Calculated properties

trigonal SrMn2F6 (space group P-31m, #162) by r2SCAN+U => E_f -3.35 eV/atom
HfGaGe (space group Cmcm) by r2SCAN => E_f -0.49 eV/atom
hexagonal ZrMn2 (space group P63/mmc, #194) by r2SCAN => E_f -0.17 eV/atom; vs experimental value: formation enthalpy -66.6 kJ/mol (high-temperature drop calorimetry)
cubic BiCu3Co4O12 (space group Im-3, #204) by r2SCAN+U => E_f -1.02 eV/atom
t-hafnia by r2SCAN => E_f -3.75 eV/atom; vs experimental value: HfO2 (phase not stated): formation enthalpy -1140 kJ/mol
orthorhombic MnFe5 (space group Cmmm, #65) by r2SCAN => E_f 0.08 eV/atom
hexagonal Hf6NiBi2 (space group P-62m, #189) by r2SCAN => E_f -0.31 eV/atom
monoclinic Na3LiGa4Si8O24 (space group P2, #3) by r2SCAN => E_f -2.69 eV/atom
CaSnO3 (space group R-3) by rev-vdW-DF2 => E_f -2.43 eV/atom
cubic HoTe (holmium monotelluride) (space group Pm-3m, #221) by r2SCAN+rVV10 => E_f -1.35 eV/atom
CsIr2P2 (space group I4/mmm) by r2SCAN => E_f -0.76 eV/atom
cubic ZnMnFe4O8 (space group F-43m, #216) by r2SCAN+U => E_f -1.77 eV/atom
tetragonal Ta2Ge (space group I4/mcm, #140) by r2SCAN => E_f -0.33 eV/atom
MgBe2P2 (space group P-3m1) by r2SCAN => E_f -0.58 eV/atom
orthorhombic Sc4O4SeS2 (space group Amm2, #38) by r2SCAN => E_f -2.95 eV/atom
orthorhombic ScPdSi (space group Pnma, #62) by r2SCAN => E_f -1.01 eV/atom
Sr2Ta2O7 (space group C2/m) by r2SCAN => E_f -3.22 eV/atom
orthorhombic SrNb2O6 (strontium metaniobate) (space group Pbcn, #60) by HSE06 => E_f -2.96 eV/atom
ilmenite-type magnesium metatitanate by HSE06 => E_f -3.10 eV/atom; vs experimental value: formation enthalpy -1572.6 kJ/mol (298.15 K, solution calorimetry)
monoclinic PdSeO4 (palladium selenate) (space group C2/c, #15) by r2SCAN => E_f -0.55 eV/atom
orthorhombic SrPdGa3 (space group Cmcm, #63) by r2SCAN => E_f -0.66 eV/atom
rhombohedral Cd5SeS4 (space group R3m, #160) by r2SCAN => E_f -0.79 eV/atom
monoclinic Ba3Al2P4 (space group C2/c, #15) by r2SCAN => E_f -1.18 eV/atom
Cu3Co3Te2O12 (space group I213) by r2SCAN+U => E_f -1.13 eV/atom
VCrB2 (space group Amm2) by r2SCAN => E_f -0.67 eV/atom
monoclinic Pd13Te2 (space group C2/m, #12) by r2SCAN => E_f -0.15 eV/atom
monoclinic Ba2AuTaO6 (space group P21/m, #11) by r2SCAN => E_f -2.48 eV/atom
orthorhombic ScB3O6 (space group Ibam, #72) by HSE06 => E_f -2.76 eV/atom
monoclinic V6O13 (hexavanadium tridecaoxide) (space group C2/m, #12) by r2SCAN => E_f -2.59 eV/atom; vs experimental value: formation enthalpy -1062 kcal/mol (298 K)
orthorhombic Ba2CoO4 (space group Pnma, #62) by r2SCAN => E_f -2.29 eV/atom
orthorhombic Y3MnO7 (space group C2221, #20) by r2SCAN => E_f -3.15 eV/atom
tetragonal Rh4In3Ga (space group P4/mmm, #123) by r2SCAN+rVV10 => E_f -0.58 eV/atom